Computed values

| Formula | Space group | Case | Method | V/N [Å3/atom] | observed |
|---|---|---|---|---|---|
| GaNb₂TiC₂ | P6₃/mmc | - | r²SCAN | 13.0 | - |
| K₂HgN₄O₁₂ | P4̄2₁c | spin-unpolarized | r²SCANh | 17.4 | - |
| TiLiSbO₅ | P1̄ | - | r²SCAN | 11.9 | - |
| KNi3Te3 | Immm | - | r²SCAN+rVV10 | 24.5 | - |
| Sr2CoO3 | C2/m | - | r²SCAN+U | 14.8 | - |
| OsMnF₆ | R3̄ | - | r²SCAN | 13.4 | - |
| Os₂SbAsTe₂ | P1̄ | - | r²SCAN | 21.4 | - |
| HgNa₂O₂ | I4/mmm | - | GGA-PBE | 16.2 | volume = 15.49 Å³/atom (diffraction) |
| KCsI₃ | I4/mmm | - | r²SCAN+rVV10 | 49.1 | - |
| CuAu-ordered InAlAs2 | P-4m2 | - | HSE | 25.5 | - |
| U5CN3 | R3m | - | r²SCAN | 15.6 | - |
| HfAgCsF₆ | P3m1 | - | r²SCAN | 17.9 | - |
| AuOCl | R3̄ | - | r²SCAN | 19.4 | volume = 18.98 Å³/atom (diffraction) |
| FeNiBr₂Cl₂ | Imma | - | r²SCAN+U | 23.5 | - |
| TaLuO₄ | I4₁/a | - | r²SCAN | 11.8 | TaLuO4 (P2/c): volume = 11.92 Å³/atom (diffraction) |
| Nb₉Se | C2/m | - | r²SCAN+rVV10 | 17.8 | - |
| RbBiMgPdO6 | P312 | - | r²SCAN+rVV10 | 16.8 | - |
| AgLi₃S₂ | I4̄2d | - | r²SCANh | 16.5 | - |
| UCsO₃Cl | C2/m | - | r²SCAN | 23.9 | UCsO3Cl (P21/m): volume = 22.59 Å³/atom (296 K, diffraction) |
| MoNbO₃Cl₅ | Cm | - | r²SCAN+rVV10 | 23.1 | - |
| CrBiCs₂S₄ | R3̄m | - | r²SCAN+rVV10 | 26.2 | - |
| Ca2Co2Si | C2/c | - | r²SCAN | 18.7 | - |
| CsI₃ | Pnma | - | GGA-PBE | 53.5 | volume = 47.45 Å³/atom (diffraction) |
| PtPdI₄ | C2/c | - | r²SCAN+rVV10 | 31.8 | - |